Calculated properties

r2SCAN meta-GGA run on Al1 In1 P2 in P3m1, -2.25% strain applied along the [0001] axis finished: unit-cell edge length a = 4.027 Å, lattice parameter c = 6.460 Å, ρ_calc = 3.729 g/cm^3, mean distance to the closest neighbouring atom = 2.400 Å, shortest P–X distance (X in the first shell) = 2.341 Å, longest P bond length in the first coordination shell = 2.531 Å
r2SCAN meta-GGA run on Al2 As1 In3 Sb4 in R3m, P = 3 GPa finished: unit-cell edge length a = 4.387 Å, lattice parameter c = 53.72 Å, ρ_calc = 5.343 g/cm^3, mean distance to the closest neighbouring atom = 2.639 Å, shortest As–X distance (X in the first shell) = 2.424 Å, longest As bond length in the first coordination shell = 2.655 Å
r2SCAN meta-GGA run on C1 Mn3 Zn1 in Pm3̄m finished: unit-cell edge length a = 3.972 Å, ρ_calc = 6.418 g/cm^3, mean distance to the closest neighbouring atom = 2.150 Å, C–neighbour distance averaged over the 6 closest atoms = 1.986 Å; vs expt.: a = 3.92 Å (perovskite)
r2SCAN meta-GGA run on Ga2 Y1 Zn2 in I4/mmm, P = 4.5 GPa finished: unit-cell edge length a = 4.021 Å, lattice parameter c = 10.58 Å, ρ_calc = 6.974 g/cm^3, mean distance to the closest neighbouring atom = 2.544 Å, shortest Ga–X distance (X in the first shell) = 2.497 Å, longest Ga bond length in the first coordination shell = 2.497 Å
r2SCAN meta-GGA run on LaSF in P4/nmm finished: unit-cell edge length a = 4.049 Å, lattice parameter c = 6.965 Å, ρ_calc = 5.524 g/cm^3, mean distance to the closest neighbouring atom = 2.700 Å, closest interatomic contact involving lanthanum = 2.582 Å; vs expt.: a = 4.04, c = 6.97 Å (diffraction), density = 5.54 g/cm³ (tetragonal PbFCl type, X-ray density)
r2SCAN meta-GGA run on As1 Ga4 In1 Sb4 in R3m finished: unit-cell edge length a = 4.333 Å, lattice parameter c = 53.25 Å, ρ_calc = 5.499 g/cm^3, mean distance to the closest neighbouring atom = 2.619 Å
r2SCAN meta-GGA run on Si4 Ti3 Zr1 in Cm, +2% strain applied along the [100] axis finished: unit-cell edge length a = 7.326 Å, cell parameter along the b axis = 7.224 Å, lattice parameter c = 5.090 Å, ρ_calc = 4.588 g/cm^3, mean distance to the closest neighbouring atom = 2.493 Å, shortest Zr–X distance (X in the first shell) = 2.619 Å
HSE06 hybrid DFT run on Hg1 Se1 Te1 Zn1 in I2₁2₁2₁, P = 8 GPa finished: unit-cell edge length a = 5.934 Å, cell parameter along the b axis = 5.947 Å, lattice parameter c = 11.62 Å, ρ_calc = 7.658 g/cm^3, mean distance to the closest neighbouring atom = 2.482 Å, Hg-site bond length averaged over the 4 nearest neighbours = 2.655 Å